Computed values

As measured, unstrained TaNO (P21/c) has a band gap of 2.5 eV. Within TASK, anatase-type TaNO (-4.5% biaxial strain in the (001) plane) is found to have a calculated band gap of 2.84 eV.
Within r²SCAN+D3(BJ)-ATM, Ba2V3O9 (P21) (+2.25% uniaxial strain along [001], other dimensions held) is found to have a calculated band gap of 0.82 eV.
Within DFT (r2SCAN), hexagonal Zr2TiN (P63/mmc) is found to have a calculated band gap of 0.00 eV.
Within HSEsol, Ga2CS (I-42d) (-2.4% biaxial strain in the (100) plane) is found to have a calculated band gap of 2.24 eV.
Within TASK, tetragonal Ti2Pt2TlSb (I-42d) is found to have a calculated band gap of 0.97 eV.
As measured, unstrained Na3PS4 (P-421c) has a band gap of 4.05 eV (powder, UV-vis diffuse reflectance). orthorhombic sodium tetrathiophosphate (Pmn21) (on the lattice of Ag3PS4) was studied in HSEsol, where its calculated band gap equals 3.58 eV.
Within hybrid DFT (HSE06), orthorhombic Sr3PbTe4 (Pmmm) is found to have a calculated band gap of 2.21 eV.
Within rev-vdW-DF2, tetragonal ordered Ge0.375Si0.625 (P-4m2) (+3.6% biaxial strain in the (110) plane, other dimensions held) is found to have a calculated band gap of 0.31 eV.
Within RS-DDH, AsSe5F (P1) is found to have a calculated band gap of 1.78 eV.
tetragonal AuCu (I41/amd) was studied in DFT (r2SCAN), where its calculated band gap equals 0.00 eV.
Within HSEsol, trigonal AlNbMo4 (P-3m1) is found to have a calculated band gap of 0.00 eV.
Within DFT (PBEsol), monoclinic ordered K0.4Na0.6H (C2/m) is found to have a calculated band gap of 3.08 eV.
Within hybrid DFT (HSE06), MgSrNF (R3m) is found to have a calculated band gap of 2.40 eV.
Within DFT (LDA), orthorhombic Ba2Tl2O5 (Ima2) is found to have a calculated band gap of 0.00 eV.
Within hybrid DFT (HSE06), trigonal NbTiAl10 (P312) is found to have a calculated band gap of 0.00 eV.
trigonal Ba3SSe2 (P-3m1) was studied in evGW0@r²SCAN, where its calculated band gap equals 3.52 eV.
orthorhombic Ga2TaAsO8 (Cmmm) (-2.4% biaxial strain in the (010) plane) was studied in DSH+SOC, where its calculated band gap equals 4.60 eV.
Within hybrid DFT (HSE06), Zn5CdTe5Se (Cm) is found to have a calculated band gap of 1.64 eV.
Within rVV10, monoclinic BaIn2TeSe3 (C2) (-3% biaxial strain in the (100) plane) is found to have a calculated band gap of 1.48 eV.
Within PBE0+SOC, MgHfO3 (C2/m) is found to have a calculated band gap of 5.37 eV.
Within DFT (r2SCAN), cubic YAl (Pm-3m) is found to have a calculated band gap of 0.00 eV.
Within DFT (LDA), monoclinic Hf2PtSe3Te3 (Cm) (-3% uniaxial strain along [010], other dimensions held) (remark: doubtful: the gap is so narrow that the bands may be crossed or inverted) is found to have a calculated band gap of 0.03 eV.
Measurements on unstrained Cu2HgSnS4 (I-42m) find a band gap of 0.83 eV (powder, UV/Vis/NIR diffuse reflectance). Within r²SCAN+SOC, Cu2HgSnS4 (I-42m) (-1% uniaxial strain along [110]) is found to have a calculated band gap of 0.00 eV.
hexagonal MgRh5 (P-62m) (+2% biaxial strain in the (0001) plane) was studied in hybrid DFT (HSE06), where its calculated band gap equals 0.00 eV.